SbSe2 in #12, freestanding sheet, 2 layers thick by r2SCAN+D3(BJ) → cleavage energy 0.4 J/m²
LaZn2Al2 in I4/mmm, neutral Zn-on-La antisite, 25-atom cell by EV93 → density of states within about 0.4 eV of the Fermi level 0.342 states/eV per atom
Y6Au4AlGa in #139 by vdW-DF → density of states within about 0.4 eV of the Fermi level 0.662 states/eV per atom
TaAs (tantalum arsenide) in #194, (10-10) face, 14.4 Å thick layer by r²SCAN → work function 4.4 eV
PuRh3 in #221 by r2SCAN-L → density of states within about 0.4 eV of the Fermi level 2.703 states/eV per atom
ScZn2Ga2 in #139 by WC → density of states within about 0.2 eV of the Fermi level 0.233 states/eV per atom
Ca2ScPd3, (101)-oriented slab, ≈10-Å-thick layer with the outermost Ca substituted by Li, indices in the ordered crystal's lattice basis by MVS → work function 3.6 eV
Bi2SSe2 in #12 by PET-OMat-S+D3(BJ) (machine-learned potential) → volume 27 Å³ per atom
Ba3SrRh2H10 in #25 by HSE → energy of mixing from Sr2RhH5 and Ba2RhH5 in the I4mm structure 6.932 meV/atom
Sn3Si5C6Ge2 in #1 by HSE → density of states within about 0.4 eV of the Fermi level 0.104 states/eV per atom
Pb3Sn2Se2Te3 (100) in #12, 12.8 Å thick layer by MVS → electron affinity 3.8 eV
KRhO2 in #166, Co incorporated on the Rh sublattice, 1/7 substitution by r²SCAN → lattice constant a 3.166 Å, lattice constant c 17.16 Å, mean distance from the doped site to its 6 nearest neighbours 1.987 Å, change in volume per atom -1.716 %
Fe7Ni2, (0001)-oriented slab, approx. thickness: 7 Å, orientation: {111} (parent cubic basis) by GGA-PBEsol → net magnetic moment 2.2 μB per atom
Sr6TiO8 in #225 by WC (remark: doubtful: it includes the strain energy of another functional's geometry) → formation energy -3.2 eV per atom
BaS3 (barium trisulfide) in #41, Se incorporated on the S sublattice (5-fold site), 1/24 substitution by B3PW91 → computed widest gap near the Fermi level 2.539 eV, computed gap between filled and empty levels 2.539 eV [experimental value: BaS3 (P-421m): optical gap 2.6 eV (give or take 0.1, at room temperature, from a Tauc plot of transmittance, on a polycrystalline film)]
HfNiGe in P63mc, (11-20) surface, 8.1 Å film by TM → density of states within about 0.2 eV of the Fermi level 0.662 states/eV per atom